Calculated properties

formula, space group, system, functional, remark, result, experiment
Y3Sc3FeSb2, Amm2, -, PET-OMat-S (machine-learned potential), -, formation energy -0.6 eV/atom, -
ScInGa2O6, P-3m1, "Ge substituting for Ga, 1 in 6", SevenNet-0 (machine-learned potential), -, ΔE_sub 1.3 eV, -
intermetallic Li3ZnSn, "R3m, No. 160", "(11-20) face, 4.6 Å thick", PBE, -, mean nearest-neighbor separation 2.713 angstrom; slab thickness between the outermost nuclei 2.706 angstrom; minimum nearest-neighbour distance 2.685 angstrom, -
Li1 N2 P1, "I-42d, No. 122", "neutral vacancy on the nitrogen sublattice, supercell size: 32 atoms", PBE, -, greatest distance moved by any host atom 0.112 angstrom, -
Ga4AlP5, Imm2, -, PBEsol, -, average volume per atom 20 Å³/atom, -
calcium mercury fluoride CaHgF4, "Cmmm, No. 65", -, PBE, doubtful: it includes the strain energy of another functional's geometry, formation energy -2.6 eV/atom, -
normal spinel Zn2SnO4, Fd-3m, -, MACE-MPA-0 (machine-learned potential), -, formation energy -1.6 eV/atom, -
MoNbSe4, P-6m2, "W substituting for Mo, 1 in 4", GFN1-xTB (tight binding), -, density of states N(E) averaged over approximately E_F ± 0.4 eV 0.534 states/eV per atom, -
intermetallic FeCu4Al5, "P4/mmm, No. 123", "substitutional cobalt impurity at the iron site, 1 out of 4", PET-OMat-S (machine-learned potential), -, ΔE_sub -0.4 eV, -
intermetallic Cr3Fe, "Fm-3m, No. 225", -, MEAM (force field), not the ground state, mixing energy relative to Cr and Fe in the Im-3m structure 80.94 meV/atom, -
1T-SnSSe, -, "substitutional bromine impurity at the sulfur site, 1 out of 9", SevenNet-l3i5+D3(BJ) (machine-learned potential), -, ΔE_sub -0.7 eV, -
intermetallic RhCo, "R-3m, No. 166", "(10-10) face, 3.8 Å thick", PBE, -, mean nearest-neighbor separation 2.470 angstrom; slab thickness between the outermost nuclei 2.797 angstrom; minimum nearest-neighbour distance 2.369 angstrom, -
Rb3CuO2, P21/c, -, r2SCAN, -, cell parameter a 6.735 angstrom; lattice parameter b 9.679 angstrom; unit-cell parameter c 9.407 angstrom, "a = 9.319, b = 9.658, c = 6.759 Å (X-ray diffraction, on the paper's own axes)"
rhombohedral perovskite BiAlO3, -, -, HSE06@PBE, -, calculated smallest valence-to-conduction band gap at the same k-point 4.391 eV, -
ordered Ga0.5Al0.5N, "Pmn21, No. 31", "(100) face, 6.3 Å thick", HSE06@PBE, -, calculated E_gap 3.4 eV, -
elemental chromium (Cr), "Im-3m, No. 229", "(001) face, 4.2 Å thick", vdW-DF2, doubtful, density of states N(E) averaged over approximately E_F ± 0.2 eV 1.277 states/eV per atom; spin polarization P close to the Fermi level 28.61 %; largest atomic spin magnetic moment 2.711 μB, -
tetragonal scheelite bismuth vanadium tetraoxide, -, "(001) face, 5.8 Å thick", optB86b-vdW, -, electron affinity 4.8 eV, -
potassium yttrium sulfide KYS2, "R-3m, No. 166", "(11-20) face, 6.1 Å thick", PBE, -, ionisation energy 4.3 eV, -
hafnium tantalum niobium nitride HfTaNb2N4, "P3m1, No. 156", "(11-20) face, 7.5 Å thick", PBE, -, mean nearest-neighbor separation 2.108 angstrom; slab thickness between the outermost nuclei 6.134 angstrom; minimum nearest-neighbour distance 1.985 angstrom, -
ordered Sn0.125Si0.375Ge0.5, "P1, No. 1", "substitutional bismuth impurity at the germanium site (site 1 of 4), 1 out of 16", vdW-DF-cx, doubtful: it includes the strain energy of another functional's geometry, ΔE_sub 1.3 eV, -
tantalum iridium sulfide TaIrS4, "Pmn21, No. 31", "2D form, layer number N = 1", PBE0@PBE, -, ionisation energy 6.6 eV, -
Si2CGe, Pmn21, "B substituting for C, 12.5% B", GFN1-xTB (tight binding), -, density of states N(E) averaged over approximately E_F ± 0.4 eV 0.084 states/eV per atom, -
zirconium titanium niobium nitride ZrTiNbN3, "Imm2, No. 44", -, PBEsol, -, cell parameter a 3.089 angstrom; lattice parameter b 4.392 angstrom; unit-cell parameter c 9.333 angstrom; theoretical density 7.187 g/cc; mean nearest-neighbor separation 2.156 angstrom; minimum nearest-neighbour distance 2.109 angstrom, -
B2 VMn, -, -, LDA, -, formation energy -0.3 eV/atom, -
ordered In0.5Ga0.5P0.5As0.5, "R3m, No. 160", "(11-20) face, 8.3 Å thick", SCAN, doubtful: it includes the strain energy of another functional's geometry, γ_surf 0.6 J m-2, -
L12 NiPt3, "Pm-3m, No. 221", -, r2SCAN+rVV10, -, spin polarization P close to the Fermi level -39.38 %; largest atomic spin magnetic moment 1.062 μB, -
In2GaAsSb2, P3m1, "(11-20) surface, 6.7 Å film", PBE, -, ionisation energy 4.7 eV, -
Br1 Cl4 I1 Li6, "Cmmm, No. 65", -, LDA, doubtful: the cell and its end members may not have kept one structure, ΔH_mix relative to Li3Cl2Br (I4/mmm) and Li3Cl2I (I4/mmm) 5.768 meV/atom, -
hafnium vanadium oxide HfVO4, "Cmmm, No. 65", "(010) face, 13.2 Å thick", PBEsol, -, density of states N(E) averaged over approximately E_F ± 0.2 eV 0.499 states/eV per atom; spin polarization P close to the Fermi level 100 %; largest atomic spin magnetic moment 1.132 μB, -
orthorhombic molybdic anhydride, -, -, PBEsol, -, hole effective mass (harmonic mean over directions) 1.627 m_e, -
magnesium beryllium cadmium telluride Mg2BeCd2Te5, "R3m, No. 160", -, PBE, without LO-TO splitting, maximum zone-center phonon frequency (no LO-TO splitting) 448 cm^-1, -
WVSe2Te2, P-6m2, "Sb substituting for Se, 1 in 8", optB86b-vdW, -, density of states N(E) averaged over approximately E_F ± 0.4 eV 0.457 states/eV per atom; spin polarization P close to the Fermi level -13.02 %; total spin magnetic moment of the cell 3.43 μB; largest atomic spin magnetic moment 0.878 μB, -